{"compound": "Zr5Te4", "space_group": "I4/m, #87", "system": "+2% uniaxial strain along [100]", "method": "PBEsol", "V/N [Å³ per atom]": 24.5, "experiment": "unstrained Zr5Te4 (I4/m): volume 24.74 Å³/atom (293 K, diffraction)"}
{"compound": "stannite-type Cu2ZnGeSe4", "system": "+2% biaxial strain in the (100) plane", "method": "SevenNet-0+D3(BJ) (machine-learned potential)", "V/N [Å³ per atom]": 21.8, "experiment": "unstrained Cu2ZnGeSe4 (I-42m): volume 21.73 Å³/atom (diffraction)"}
{"compound": "Ta6CrMo5", "space_group": "Immm, #71", "system": "-1.5% biaxial strain in the (010) plane", "method": "r2SCAN", "V/N [Å³ per atom]": 16.1}
{"compound": "Hf3TiO8", "space_group": "Pm-3m", "method": "BEEF-vdW", "V/N [Å³ per atom]": 10.6}
{"compound": "CaInBr3", "space_group": "R3m, #160", "method": "PBEsol", "V/N [Å³ per atom]": 36.2}
{"compound": "MoNi3", "space_group": "Pm-3n, #223", "method": "GAM", "V/N [Å³ per atom]": 12.1, "experiment": "MoNi3 (Pmmn): volume 11.90 Å³/atom (diffraction)"}
{"compound": "Pt3AuSn8", "space_group": "R-3, #148", "method": "r2SCAN", "V/N [Å³ per atom]": 23.9}
{"compound": "Cd4SeTeS2", "space_group": "Amm2", "system": "-1.6% biaxial strain in the (100) plane", "method": "Stillinger-Weber (force field)", "V/N [Å³ per atom]": 27.1}
{"compound": "MnP-type PdSi", "system": "+0.75% uniaxial strain along [010]", "method": "PBEsol", "V/N [Å³ per atom]": 14.6, "experiment": "unstrained PdSi (Pnma): volume 14.51 Å³/atom (diffraction)"}
{"compound": "Ba2BiTaO6", "space_group": "R-3, #148", "method": "PBEsol", "V/N [Å³ per atom]": 15.5}
{"compound": "BaSrCo4P8", "space_group": "P4/mmm, #123", "system": "+3% biaxial strain in the (001) plane", "method": "LDA", "V/N [Å³ per atom]": 16.9}
{"compound": "KAlO2", "space_group": "P6_3/mmc, #194", "method": "r2SCAN", "V/N [Å³ per atom]": 11.1, "experiment": "KAlO2 (Pbca): volume 14.35 Å³/atom (300 K, diffraction)"}
{"compound": "C8H9NOS", "space_group": "P-1", "method": "r2SCAN+D3(BJ)", "V/N [Å³ per atom]": 9.7, "experiment": "volume 10.35 Å³/atom (223 K, diffraction)"}
{"compound": "Al2NP", "space_group": "R3m, #160", "system": "at 8 GPa", "method": "HSE06", "V/N [Å³ per atom]": 14.1}
{"compound": "InGa4PAs4", "space_group": "R3m, #160", "method": "r2SCAN", "V/N [Å³ per atom]": 23.3}
{"compound": "TiSeS4", "space_group": "P2/m, #10", "method": "HSE06+D3", "V/N [Å³ per atom]": 20.4}